Simulation summary

Au7CuIn2Sb2 (No. 69) by HSE06 hybrid DFT -> density of states within about 0.4 eV of the Fermi energy 0.319 states/eV per atom
HfTiSe3Te (No. 11), Nb-on-Ti substitution (Nb_Ti), 1/4 substitution by r2SCAN+D3(BJ) -> density of states within about 0.4 eV of the Fermi energy 0.392 states/eV per atom
Ba3AsO (Pm-3m) by SCAN+rVV10 -> density of states within about 0.4 eV of the Fermi energy 0.490 states/eV per atom
α-As2Te3 (C2/m), Mo substituting for As (6-fold site), 12.5% Mo by HSE06 hybrid DFT -> calculated largest spacing between adjacent energy levels near the Fermi level 0.585 eV, calculated ε(lowest unoccupied) − ε(highest occupied) 0.585 eV, total spin magnetic moment of the cell 3 μ_B, maximum local spin moment 2.397 μ_B; vs experiment: undoped As2Te3 (monoclinic, C2/m): band gap 1.0 eV (0 K)
B-vanadium pentoxide (No. 15), N-on-O substitution (N_O) (site 1 of 3), 5% N doping by r2SCAN meta-GGA -> total spin magnetic moment of the cell 1 μ_B, maximum local spin moment 0.706 μ_B
FrCdP (P4/nmm), (100) surface, 15.7 Å film by DFT (PBEsol) -> ionization energy 2.99 eV
Cr3N2 (No. 167), (0001)-oriented surface, slab thickness = 7.1 Å by vdW-DF-C09 -> workfunction 5.71 eV
MgLu2B6 (No. 191) by PET-MAD-S 1.6 (machine-learned potential) -> atomic volume 10.6 Å³ per atom
half-Heusler YbPtSb by r2SCAN+rVV10 -> density of states within about 0.4 eV of the Fermi energy 5.392 states/eV per atom
MgCd4O5 (No. 139), (110)-oriented surface, slab thickness = 4.6 Å by r2SCAN+D4 -> surface formation energy 0.88 J m-2
ScHf6N8 (Fm-3m), neutral B interstitial, 60-atom cell by HSE06 hybrid DFT (remark: doubtful) -> density of states within about 0.4 eV of the Fermi energy 0.145 states/eV per atom
CaRu2GeAs (I4mm), (100) surface, 8.4 Å film by DFT (PBEsol) -> density of states within about 0.2 eV of the Fermi energy 0.827 states/eV per atom
scandium monogermanide (No. 63), As-on-Ge substitution (As_Ge), 7.14% As doping by BEEF-vdW -> density of states within about 0.4 eV of the Fermi energy 0.512 states/eV per atom
Ca2ScSbO6 (No. 14), (010)-oriented surface, slab thickness = 11.3 Å by HSE06 hybrid DFT -> ionization energy 7.12 eV
NiAs-type IrSn, Sb-on-Ir substitution (Sb_Ir), 5.56% Sb doping by r2SCAN+D3(BJ)-ATM -> density of states within about 0.4 eV of the Fermi energy 0.406 states/eV per atom
MnFe6Ga (No. 187) by OFR2 (remark: doubtful) -> density of states within about 0.4 eV of the Fermi energy 0.928 states/eV per atom, spin polarization near EF 5.08 %, maximum local spin moment 3.079 μ_B
silicon phosphide (No. 160), two-dimensional crystal, N = 2 layers by rVV10 -> calculated minimum direct energy gap 1.941 eV; vs experiment: bulk SiP (Cmc21): band gap 1.71 eV
Zr8Pt2In3Ga3 (No. 139) by HSE06 hybrid DFT (remark: doubtful: the cells may differ in a second way, such as a distortion that only some of them made, so their differences needn't come from the stated change) -> density of states within about 0.4 eV of the Fermi energy 0.520 states/eV per atom, excess enthalpy over a mechanical mixture of P4/mmm Zr4PtIn3 and P4/mmm Zr4PtGa3 22.03 meV atom⁻¹
β-tungsten, Cd substitutional (Cd_W) (14-fold site), 1/32 substitution by optB86b-vdW (remark: doubtful: it includes the strain energy of another functional's geometry) -> ΔE_sub 2.70 eV
MoSSe (No. 156), As-on-Se substitution (As_Se) (site 1 of 3), 16.7% As doping by r2SCAN+D3(BJ) -> lattice parameter a 3.230 angstrom, lattice constant c 18.77 angstrom, mean distance between the dopant and its 3 nearest neighbours 2.553 angstrom, relative change in volume per atom -1.318 %
glaserite K3NaS2O8, neutral S vacancy (V_S), relative to the pure elements, supercell of 28 atoms by PET-OMat-S+D3(BJ) (machine-learned potential) -> defect formation energy 13.95 eV
Sr3Cu4Al2 (No. 12) by HISS -> calculated bandgap 0.00 eV
InAlTe2 (No. 160), (11-20)-oriented surface, slab thickness = 6.1 Å by BEEF-vdW -> EA 4.17 eV
Ga5As2Sb3 (No. 8), neutral As vacancy (V_As) (site 1 of 2), relative to the pure elements, supercell of 30 atoms by DFT (PBEsol) (remark: doubtful: a label or description may not fit the structure that was computed) -> defect formation energy 2.72 eV